Computed values

monoclinic Al2GaBAs4 [Pm] was studied in r²SCAN, where its calculated energy gap equals 1.11 eV.
orthorhombic CuNiRuTa [Pmmm] (under biaxial strain of -0.8% in the (001) plane) was studied in LAK, where its electronic DOS in a window of about ±0.2 eV centered on the Fermi energy equals 0.207 states/eV per atom and its mean carrier speed at the Fermi energy equals 4.024 10⁵ m/s.
Within PBEsol, tetragonal ordered Hf0.5Ti1.5CN [I4/mmm] is found to have a softest optical mode frequency at q = 0 (negative if unstable) of 223.6 cm⁻¹, a 300 K lattice-scattering resistivity in the basal plane of 20.61 μΩ·cm, an e-ph resistivity at room temperature (I ∥ c) of 14.03 μΩ·cm, a λ of 0.522 and a conduction-electron mean free path at room temperature of 6.035 nm.
Within PBEsol, rhombohedral OsCsF6 [R-3m] is found to have an elastic stiffness constant C44 of 3.09 GPa, a largest single-site spin moment (m_max) of 1.587 μB, a Poisson's ratio (Hill) of 0.313, a speed of sound (longitudinal, polycrystalline) of 2.064 km s⁻¹, a polycrystalline shear wave velocity of 1.077 km s⁻¹ and a Debye temperature from elastic constants of 135.0 K.
Within PBEsol, trigonal Al3CoIr2 [P-3m1] is found to have a ρ(300 K) of 4.6 μΩ·cm.
Within HSE06, trigonal PdSe2 [P-3m1] (with the lattice vectors of PdTe2) is found to have an electronic DOS in a window of about ±0.2 eV centered on the Fermi energy of 0.353 states/eV per atom and a mean carrier speed at the Fermi energy of 4.034 10⁵ m/s.
Within r2SCAN+D4, AuPS2 [Pm] is found to have an electron effective mass m* of 0.35 m₀.
In experiments on unstrained InNbO4 (P2/c), the highest zone-centre phonon is 817 cm⁻¹ (powder, Raman spectroscopy). Within r2SCAN+D3(BJ), InNbO4 [Pnc2] (-2.4% biaxial strain in the (001) plane) (remark: without LO-TO splitting) is found to have a top zone-centre optical mode of 861 cm⁻¹.
Within revTPSS, rhombohedral GaScRb2Br6 [R-3] is found to have a calculated minimum direct band gap of 2.611 eV.
trigonal CdBa2O3 [P-3m1] was studied in LDA (remark: without LO-TO splitting), where its top zone-centre optical mode equals 422 cm⁻¹.
Within PBEsol, orthorhombic ordered Mg0.8Zn0.2S0.4Se0.6 [Imm2] (under biaxial strain of -1.5% in the (001) plane) (remark: without LO-TO splitting) is found to have a top zone-centre optical mode of 367 cm⁻¹.
hexagonal Mo6Ge2P [P-62m] (with the lattice vectors of V6Ge2P) was studied in HSE06, where its calculated energy gap equals 0.00 eV.
ZrNi6Al [P4/mmm] (-3% biaxial strain in the (110) plane) was studied in LDA, where its electronic DOS in a window of about ±0.2 eV centered on the Fermi energy equals 0.669 states/eV per atom.
Within r2SCAN+rVV10, rhombohedral Zn2CdAs2 [R-3m] (remark: without LO-TO splitting) is found to have a top zone-centre optical mode of 223 cm⁻¹.
L12 HfPt3 [Pm-3m] (-2.25% biaxial strain in the (001) plane) was studied in PBEsol, where its electronic DOS in a window of about ±0.2 eV centered on the Fermi energy equals 0.074 states/eV per atom, its E_strain equals 21.70 meV per atom and its mean biaxial stress (tension positive) equals -10.17 GPa.
Within HSE06, monoclinic Ca4Sr2TeSe5 [C2] is found to have a softest optical mode frequency at q = 0 (negative if unstable) of 82.32 cm⁻¹.
Within PET-OMAD-S (machine-learned potential), TaIrGe [F-43m] (remark: without LO-TO splitting) is found to have a top zone-centre optical mode of 196 cm⁻¹.
Within r²SCAN, tetragonal Sn8RuMn3 [P422] is found to have a calculated energy gap of 0.00 eV.
Experimentally, unstrained BaSiF6 (R-3m) has a volume of 13.08 Å³/atom (diffraction). rhombohedral BaSiF6 [R-3m] (+1% [0001] uniaxial strain) was studied in r2SCAN+SOC, where its volume per atom equals 13.1 Å3/atom.
tetragonal Sn2CdPbSb4 [I-4] (under biaxial strain of +0.8% in the (001) plane) was studied in r²SCAN, where its out-of-plane strain normal to (001) equals -1.261 %.
Within rev-vdW-DF2, RbCsAg2Au2P2 [C2] is found to have a hole effective mass (harmonic mean over directions) of 0.305 m₀ and a ΔH_mix relative to RbCsAu4P2 (I-4m2) and RbCsAg4P2 (I-4m2) of -8.270 meV per atom.
Within HSE06, PtIr2Cu3 [P-6m2] (+0.75% biaxial strain in the (0001) plane) (remark: without LO-TO splitting) is found to have a top zone-centre optical mode of 228 cm⁻¹.
Within r²SCAN, monoclinic PdSeO4 [C2/c] (+2.4% [100] uniaxial strain) is found to have a calculated minimum direct band gap of 1.830 eV.
hexagonal ZnIr3 [P-6m2] was studied in PBEsol, where its softest optical mode frequency at q = 0 (negative if unstable) equals 72.96 cm⁻¹.